Simulation summary

r2SCAN+D4 run on C4H3N3 (space group #7) finished: volume = 10.4 Å3/atom [experiment: volume = 10.74 Å³/atom (158 K, diffraction)]